Calculated properties

K6Mg3As4S12 (I-43d); hybrid DFT (HSE06); computed band gap 3.10 eV
BaCaFeN2 (C2/m); hybrid DFT (HSE06); computed band gap 1.70 eV
Bi2Ga2Te5 (P-3m1); hybrid DFT (HSE06); computed band gap 0.60 eV
Ba3SrO4 (I4/mmm); hybrid DFT (HSE06); computed band gap 3.49 eV
barium metagermanate (P6_3cm); hybrid DFT (HSE06); computed band gap 5.65 eV
BiInTe2 (R3m); DFT (r2SCAN) (remark: without spin-orbit coupling); computed band gap 0.45 eV
GeNbCl5F3 (P-1); r2SCAN+rVV10; computed band gap 1.33 eV
Pb3BiAuS5 (R3m); hybrid DFT (HSE06); computed band gap 0.95 eV
HfNbONS2 (P2_1); G0W0 with spin-orbit coupling; computed band gap 2.30 eV
ZB gallium(III) arsenide; an optimally tuned hybrid with spin-orbit coupling; computed band gap 1.25 eV [measured: band gap = 1.42 eV (zincblende, 298 K)]
MgCdZn2Te4 (Cm); r2SCAN+rVV10; computed band gap 1.56 eV
LiCuSb2Te4 (R3m); hybrid DFT (HSE06); computed band gap 0.88 eV
beryllium selenide (P6_3mc); hybrid DFT (HSE06); computed band gap 3.90 eV [measured: BeSe (adamantine, F-43m): band gap = 4.3 eV (300 K)]
Ca4In2N (I41/amd); DFT-PBEsol; computed band gap 0.00 eV
niobium(IV) oxide (C2/m); r2SCAN+rVV10; computed band gap 0.00 eV [measured: NbO2 (I41/a): band gap = 0.88 eV]
ThIrSb (P-62m); hybrid DFT (HSE06); computed band gap 0.00 eV
CoRu3Sb9Te3 (R3); DFT (r2SCAN); computed band gap 0.43 eV
GaSCl (Pmn21); HSE06+D3; computed band gap 4.44 eV
Dy2Zn17 (R-3m); DFT (r2SCAN) (remark: 4f levels left out); computed band gap 0.00 eV
baddeleyite (zirconium oxide); DD-r2SCANH with spin-orbit coupling; computed band gap 5.96 eV [measured: band gap = 5.5 eV]
TlBiO2 (P4mm); hybrid DFT (HSE06); computed band gap 2.14 eV
magnesium orthotellurate (R-3); hybrid DFT (HSE06); computed band gap 5.10 eV
TiFeIrGa (F-43m); hybrid DFT (HSE06); computed band gap 0.88 eV
NaCaMgSbO (Pmmm); hybrid DFT (HSE06); computed band gap 0.20 eV